DFT results

Calculations on TiSnNbS6 in P3m1 (-2% uniaxial strain along [11-20]) with PBE+D3(BJ) yield a volume of 19 Å³/atom.

Calculations on Hf2VN3 in I4/mmm, No. 139 with GGA-PBEsol yield a density of 11.70 g/cm³, a mean distance to the nearest neighbour of 2.144 Å, a lattice constant a of 3.106 Å, a lattice constant c of 13.24 Å and a mean distance from the V site to its 6 nearest neighbours of 2.199 Å.

With GGA-PBE, we obtain for Ga2Al2AsP3 in Fmm2, No. 42 (uniaxial strain ∥ [010]: +2%, transverse dimensions constant) an electron effective mass of 0.18 m_e.

With PBE+D3(BJ), we obtain for In2Ga2SSe3 in P3m1, No. 156 ((0001) in-plane biaxial strain of -2%) a volume of 25 Å³/atom.

With PBE+D3(BJ), we obtain for Ba3PBi in P-6m2, No. 187 a volume of 48 Å³/atom.

With MACE-MPA-0 (machine-learned potential), we obtain for TiWO5 in Amm2, No. 38 a lowest optical phonon at the zone centre (negative if imaginary) of -364.4 cm⁻¹.

Calculations on Co2Au3In3 in P3m1 (-1.5% uniaxial strain along [0001]) with rVV10 (remark: doubtful) yield an energy relative to the unstrained cell of 0.333 meV/atom.

With GGA-PBEsol, we obtain for HfCrC2 in P4/mmm, No. 123 (remark: not the ground state) a formation energy of -0.2 eV/atom.

Calculations on niobium monophosphide in I41md, No. 109 with optB88-vdW yield a lowest optical phonon at the zone centre (negative if imaginary) of 174.3 cm⁻¹.

With WC, we obtain for Na6S5O in P3 (+1% uniaxial strain along [1-100]) an energy relative to the unstrained cell of 0.204 meV/atom and a uniaxial stress, positive in tension of 0.378 GPa.

Calculations on BIT in C2/m, No. 12 (at 4 GPa) with GGA-PBE yield a longest distance from O to its first shell of neighbours of 2.832 Å and a change in volume of -4.832 %.

Calculations on E-phase TiNiSi ((100) in-plane biaxial strain of +1.5%) with PET-MAD-S 1.6 (machine-learned potential) yield an energy relative to the unstrained cell of 5.374 meV/atom and a mean in-plane stress, positive in tension of 4.336 GPa.

Calculations on Ga7AlN3As5 in Cm with PBE+D3(BJ) (remark: doubtful: it includes the strain energy of another functional's geometry) yield a formation energy of -0.2 eV/atom.

Calculations on Si2GeO6 in C222, No. 21 ((100) in-plane biaxial strain of -1.2%) with GGA-PBEsol yield a lattice constant a of 5.234 Å, a lattice constant b of 8.974 Å, a lattice constant c of 5.627 Å, a density of 2.825 g/cm³, a mean distance to the nearest neighbour of 1.637 Å and a shortest distance from O to its first shell of neighbours of 1.621 Å.

Calculations on disilicon dinitride oxide in Imm2, No. 44 with GGA-PBEsol (remark: doubtful) yield a hole mass (harmonic mean over directions) of 2.266 m_e.

Calculations on ordered Hf0.25Zr0.75Si in Pm, No. 6 with r²SCAN (remark: doubtful: it includes the strain energy of another functional's geometry) yield a formation energy of -0.9 eV/atom.

Calculations on Ca3CdCrO6 in R-3c with r²SCAN yield a magnetic moment of 0.0 μB/atom.

Calculations on collinsite (Ca2MgH4P2O10) (under biaxial strain of +2% in the (001) plane, other dimensions fixed) with PBE0@PBE yield a theoretical smallest direct gap of 8.169 eV.

Calculations on CaNiV2O7 in Pmmn, No. 59 with PBE+U yield a volume of 13 Å³/atom.

Experimentally, AlN (F-43m) has a highest zone-centre phonon of 646 cm⁻¹ (film, infrared spectroscopic ellipsometry). Calculations on 3C-aluminium nitride with PBE+D3(BJ) (remark: without LO-TO splitting) yield a highest zone-center phonon of 655 cm-1.

Calculations on HfZrGe2O8 in I-4, No. 82 ((100) in-plane biaxial strain of +1%) with MACE-MPA-0 (machine-learned potential) yield an energy relative to the unstrained cell of 2.368 meV/atom and a mean in-plane stress, positive in tension of 3.493 GPa.

Calculations on CaMgH4 in P21/m, No. 11 (under biaxial strain of -2.25% in the (010) plane, other dimensions fixed) with HSE06@PBE yield a theoretical smallest direct gap of 4.171 eV.

Calculations on InGaAs2 in P3m1 (+0.8% biaxial strain in the (0001) plane) with GGA-PBEsol yield an energy relative to the unstrained cell of 1.299 meV/atom and a mean in-plane stress, positive in tension of 1.010 GPa.

Calculations on pyrochlore lanthanum dititanate in Fd-3m, No. 227 ((110) in-plane biaxial strain of +2%) with PET-MAD-S 1.6+D3(BJ) (machine-learned potential) yield an energy relative to the unstrained cell of 10.64 meV/atom and a mean in-plane stress, positive in tension of 6.389 GPa.

Calculations on Pb4SSeTe2 in Pm, No. 6 with rVV10 yield a mean distance from the Pb site to its first shell of neighbours of 3.054 Å.

Calculations on BiAlSb2Te6 in R3m, No. 160 with r2SCAN+D3(BJ) yield a formation energy of -0.2 eV/atom.

With PET-OMat-S (machine-learned potential), we obtain for V3O4 in Fd-3m (remark: not the ground state; without LO-TO splitting) a highest zone-center phonon of 735 cm-1.

With GFN1-xTB (tight binding), we obtain for Ga7AlP3As5 in Cm (-1.6% biaxial strain in the (001) plane) a volume of 23 Å³/atom.

Calculations on In4Al2P3As3 in Pmm2, No. 25 with PET-OMat-S (machine-learned potential) yield a formation energy of -0.3 eV/atom.

Calculations on In4GaAlP6 in Cm with r2SCAN+D3(BJ) yield an electron effective mass of 0.13 m_e.

With r²SCAN, we obtain for Zr2Ta2WRe in C2/m, No. 12 a volume of 19 Å³/atom.

When unstrained Y2Si2O7 (P21/m) is measured, the volume is 12.79 Å³/atom (diffraction). With PET-OMat-S (machine-learned potential), we obtain for y-YDS (under uniaxial strain of +2% in the [100] direction) a volume of 13 Å³/atom.